We ran r2SCAN on CdPbC4N4S4 (C2, No. 5) (remark: doubtful: it relaxed to a cell whose proportions differ from the given one's by over 8%) and found that its hole mass (harmonic mean over directions) is 4.120 m_e. When the Ti-Ta-In compound TiTaIn2 (P4/mmm, No. 123) is calculated with SCAN+rVV10, the density of states within about 0.2 eV of the Fermi level is 0.553 states/eV per atom. We ran HSE06 on the calcium germanide CaGe (Cmcm, No. 63) (under biaxial strain of -3% in the (001) plane) and found that its volume is 23.8 Å³/atom. We ran HSE06 on the Ti-Ni compound TiNi2 (Fd-3m, No. 227) and found that its density of states within about 0.2 eV of the Fermi level is 0.538 states/eV per atom. When the magnesium cadmium zinc selenide MgCdZnSe3 (Cm, No. 8) is calculated with DSH+SOC, the theoretical band gap is 2.61 eV. When CrTiSi3C5 (P3m1, No. 156) (under biaxial strain of +0.5% in the (0001) plane) is calculated with r2SCAN, the largest spin moment on one atom is 1.944 μB, the energy relative to the unstrained cell is 0.786 meV/atom and the mean in-plane stress, positive in tension is 2.262 GPa. We ran r2SCAN on the aluminum scandium oxide AlSc3O6 (R3, No. 146) and found that its energy of formation is -3.66 eV/atom. We ran r2SCAN on Ga5N3As2 (R3m) (-2% biaxial strain in the (10-10) plane) (remark: without LO-TO splitting) and found that its top optical phonon is 666 cm-1. We ran PET-OMat-S (machine-learned potential) on SrCa2Ag (P4mm) and found that its elastic constant C44 is 12.82 GPa, its Poisson's ratio (Hill average) is 0.280, its longitudinal speed of sound in a polycrystal is 3.199 km/s, its transverse speed of sound in a polycrystal is 1.767 km/s and its elastic Debye temperature is 176.9 K. We ran PBEsol on the cobalt indium silicide CoInSi (P2_1/m, No. 11) and found that its elastic Debye temperature is 383.3 K. When the Hf-W-Ni compound Hf2WNi (P4/mmm, No. 123) is calculated with PBEsol, the lowest optical phonon at the zone centre (negative if imaginary) is 91.43 cm⁻¹. We ran HSE06 on HfTi2SiO8 (Cmm2, No. 35) and found that its theoretical band gap is 3.41 eV. When InP (P63mc) is measured, the band gap is 1.42 eV (nanostructure, 300 K, photoluminescence). When wurtzite InP (ε_[1-100] = +1%, uniaxial) is calculated with HSE06, the theoretical smallest direct gap is 1.396 eV. We ran LDA on the hafnium gallium antimonide Hf2GaSb3 (P-4m2, No. 115) (remark: without LO-TO splitting) and found that its top optical phonon is 205 cm-1. We ran PBEsol on Rb2KNaPt2C4 (Cm) and found that its theoretical band gap is 0.75 eV. Experiment gives Cu2ZnSnSe4 (tetragonal, I-4) a = 5.688, c = 11.347 Å (single crystal, grown by Bridgman method). Experiment gives unstrained Cu2ZnSnSe4 (tetragonal, I-4) a density of 5.68 g/cm³ (experimental). When kesterite-type Cu2ZnSnSe4 (under biaxial strain of +1% in the (100) plane) is calculated with r2SCAN, the lattice constant c is 11.50 Å, the density is 5.592 g/cm³, the mean distance to the nearest neighbour is 2.446 Å, the shortest distance from Sn to its first shell of neighbours is 2.589 Å, the longest distance from Sn to its first shell of neighbours is 2.590 Å and the strain normal to the (100) plane is -1.242 %. We ran BEEF-vdW on the La-Cu-Al compound La4CuAl (P4/mmm, No. 123) and found that its volume is 30.0 Å³/atom. When the silver zinc hafnium telluride Ag2ZnHfTe4 (I-4, No. 82) is calculated with PBEsol, the elastic constant C13 is 43.72 GPa, the elastic constant C33 is 60.36 GPa, the elastic constant C44 is 11.74 GPa, the Poisson's ratio (Hill average) is 0.401, the longitudinal speed of sound in a polycrystal is 3.090 km/s and the transverse speed of sound in a polycrystal is 1.255 km/s. We ran HSEsol on BaSrCuO2Se (I4/mmm, No. 139) and found that its volume is 18.3 Å³/atom. When Ga2MoWO8F2 (P-4m2, No. 115) (ε_[100] = +0.8%, uniaxial) is calculated with r2SCAN, the energy relative to the unstrained cell is 0.491 meV/atom and the uniaxial stress, positive in tension is 1.508 GPa. We ran PBEsol on Ba2BO3Br (P-3m1, No. 164) and found that its elastic constant C33 is 63.39 GPa, its elastic constant C44 is 14.05 GPa, its Poisson's ratio (Hill average) is 0.308, its longitudinal speed of sound in a polycrystal is 4.012 km/s, its transverse speed of sound in a polycrystal is 2.112 km/s and its elastic Debye temperature is 257.8 K. When Cd3Al2GaSb3Te3 (Cm, No. 8) is calculated with MVS (remark: doubtful), the mean electron mass is 0.15 m_e. We ran BEEF-vdW on the La-Pd-Cu compound La2PdCu (Fm-3m, No. 225) and found that its theoretical band gap is 0.00 eV. We ran PET-MAD-S 1.6+D3(BJ) (machine-learned potential) on ordered Ga0.8Al0.2As (R3m, No. 160) and found that its volume is 22.5 Å³/atom.